Computed values

[r2SCANh] Rb2PdAu2(CN)4 in C2/c: calculated band gap Eg = 3.7 eV
[PBE0] Rb2BaC2O6 in R-3m: calculated band gap Eg = 6.1 eV
[HSE06 hybrid DFT] MoLuN3 in R3c: calculated band gap Eg = 2.2 eV
[DFT (PBE)] La4Mn3O12 in I4/m: calculated band gap Eg = 0.1 eV
[r2SCAN meta-GGA] LuHfNi4 in F-43m: calculated band gap Eg = 0.0 eV
[r2SCAN+rVV10] Hg3S2 in C2/m: calculated band gap Eg = 1.7 eV
[r2SCAN meta-GGA] MoRuGe in Pnma, no spin: calculated band gap Eg = 0.0 eV
[HSE06 hybrid DFT] ZnK2Te2 in P-4m2: calculated band gap Eg = 1.5 eV [measured: ZnK2Te2 (Ibam): band gap = 3.0 eV (powder, optical)]
[rev-vdW-DF2] SiH2BrF in Cmc2_1: calculated band gap Eg = 4.7 eV
[HSE06 hybrid DFT] orthorhombic-I zirconium(IV) oxide in Pbca: calculated band gap Eg = 5.4 eV [measured: ZrO2 (phase not stated): band gap = 5.6 eV]
[HSE06 hybrid DFT] MgBa2Cl6 in P2_1/c: calculated band gap Eg = 7.0 eV
[HSE06 hybrid DFT] NbTl2OF5 in I4mm: calculated band gap Eg = 4.8 eV
[r2SCAN meta-GGA] VRu2Sb in Fm-3m: calculated band gap Eg = 0.2 eV
[r2SCAN meta-GGA] YAlSi in I41md: calculated band gap Eg = 0.0 eV
[HSE06 hybrid DFT] kravtsovite (Ag2PdS): calculated band gap Eg = 0.0 eV
[HSE06 hybrid DFT] CdHgTe2 in I-42d: calculated band gap Eg = 0.8 eV
[HSE06 hybrid DFT] thortveitite-type dizinc pyrophosphate: calculated band gap Eg = 5.9 eV
[HSE06 hybrid DFT] ScCu3S3 in P-31m: calculated band gap Eg = 2.0 eV [measured: ScCu3S3 (trigonal, P-3): band gap = 1.86 eV (thermal gap from conductivity)]
[r2SCAN meta-GGA] AlTl2NaF6 in Fm-3m: calculated band gap Eg = 4.9 eV
[r2SCAN meta-GGA] Be4AuLu in F-43m: calculated band gap Eg = 0.0 eV
[DD-r2SCANH with spin-orbit coupling] KAuS2 in P4/mbm: calculated band gap Eg = 2.4 eV
[r2SCAN+rVV10] Zr2Pr3Sb3 in P4/mmm (remark: 4f levels left out): calculated band gap Eg = 0.0 eV
[HSE06 hybrid DFT] AgLu17Sr6O32 in Pm: calculated band gap Eg = 4.5 eV
[DFT (PBE)] Sc3Tm3S8 in R-3m (remark: 4f levels left out): calculated band gap Eg = 0.0 eV